crystal  symmetry  system  functional  remark  result  observed
Rb2Cu2TiS4  P4_2/mcm, No. 132  hafnium substitutional on titanium, 1 in 4  LDA  doubtful: it includes the strain energy of another functional's geometry  substitution energy 0.06 eV  -
Fe5Co3Pt8  Pm, No. 6  -  r2SCAN+rVV10  -  density of states within about 0.4 eV of the Fermi level 0.544 states/eV per atom; spin polarisation near the Fermi level -46.22 %; largest spin moment on one atom 3.381 μB  -
monoclinic magnesium wolframate  -  scandium substitutional on tungsten, 1 in 4  PBEsol  -  calculated widest gap near the Fermi level 2.773 eV; calculated gap between filled and empty levels 0.015 eV  MgWO4 (P2/c): optical gap 4.17 eV (at an unstated temperature, by ultraviolet–visible spectroscopy, on a sample made by solid-state reaction)
Ni3GeS2Se2  C2, No. 5  gold substitutional on nickel (site 2 of 2), 1 in 12  BEEF-vdW  -  density of states within about 0.4 eV of the Fermi level 0.780 states/eV per atom  -
LaNi9In2  P4/mbm, No. 127  (100) surface plane, 8.2 Å film  r2SCAN  -  surface energy 1.80 J/m2  -
Cu2SnS3  Imm2  -  r2SCAN  -  volume 20.0 Å³/atom  Cu2SnS3 (Cc): volume 20.06 Å³/atom (293 K, diffraction)
Mg2Pd8Zn  P4/mmm, No. 123  lithium substitutional on palladium (site 1 of 3), 1 in 32  r2SCAN  -  density of states within about 0.4 eV of the Fermi level 0.602 states/eV per atom  -
Zr2TiGeO8  Cmmm, No. 65  (100) surface plane, 9.9 Å film  PBEsol  -  electron affinity 6.45 eV  -
Ti2PdN  P6_3/mmc, No. 194  (11-20) surface plane, 5.9 Å film  r2SCAN  -  mean distance to the nearest neighbour 2.151 Å; distance between the film's outermost nuclei 4.380 Å; shortest distance between two atoms 1.914 Å  -
NbMo5W  Pm  -  r2SCAN  -  density of states within about 0.4 eV of the Fermi level 0.497 states/eV per atom; energy of mixing from NbMo6 and NbW6 in the R-3m structure 3.766 meV/atom  -
La2AuGe  P4/mmm, No. 123  neutral missing germanium atom, 32-atom cell  r2SCAN  -  density of states within about 0.4 eV of the Fermi level 0.785 states/eV per atom  -
Sn3Ge3Si10  Cm  Ga substituting for Ge (site 1 of 3), 1 in 6  r2SCAN  -  lattice constant a 15.02 Å; lattice constant b 3.969 Å; lattice constant c 13.92 Å; mean distance from the doped site to its 4 nearest neighbours 2.487 Å; change in volume per atom -0.079 %  -
KAg2VO4  I-42m, No. 121  (100) surface plane, 5.8 Å film  HSE06  -  mean distance to the nearest neighbour 1.965 Å; distance between the film's outermost nuclei 4.617 Å; shortest distance between two atoms 1.691 Å  -
sulphotsumoite (Bi3Te2S)  -  vanadium substitutional on bismuth (next to 3 S), 1 in 18  r2SCAN+rVV10  -  substitution energy -0.60 eV  -
KNaCu2Te2  P-3m1  (11-20) surface, 11.0 Å film  SCAN+rVV10  -  calculated band gap 1.44 eV  -
CaY2HfP4  P2/m  neutral Hf-on-Y antisite (site 1 of 2), 32-atom cell  HSE06  -  density of states within about 0.4 eV of the Fermi level 0.105 states/eV per atom  -
RuCoNi  C2/m, No. 12  (100) surface plane, 5.2 Å film  HSE06  doubtful  work function 3.79 eV  -
V6Ga2C  I4/mmm, No. 139  neutral missing gallium atom, 36-atom cell  r2SCAN  -  mean outward shift of the defect site's first shell of neighbours -0.025 Å; largest shift of a host atom 0.091 Å  -
sellaite (magnesium difluoride)  -  (110) surface plane, 16.4 Å film  r2SCAN+D4  -  electron affinity 2.33 eV  -
Cr2TeO6  -  (001) film, about 9 Å thick  HSE12s  -  ionization energy 8.54 eV  -
Ba3V2O8  R-3m  Hf substituting for V, 1 in 4  r2SCAN  -  lattice constant a 5.894 Å; lattice constant c 21.39 Å; mean distance from the doped site to its 4 nearest neighbours 1.935 Å; change in volume per atom 2.818 %  -
TiVMoCo  P4mm, No. 99  -  EV93  -  density of states within about 0.4 eV of the Fermi level 1.010 states/eV per atom  -
La3Al4Ge2  C2/m  (010) surface, 8.6 Å film  PBEsol  -  mean distance to the nearest neighbour 2.728 Å; distance between the film's outermost nuclei 6.805 Å; shortest distance between two atoms 2.454 Å  -
Ta5MoN6  P31m, No. 157  neutral hydrogen interstitial defect, 36-atom cell  PBEsol  -  density of states within about 0.4 eV of the Fermi level 0.359 states/eV per atom  -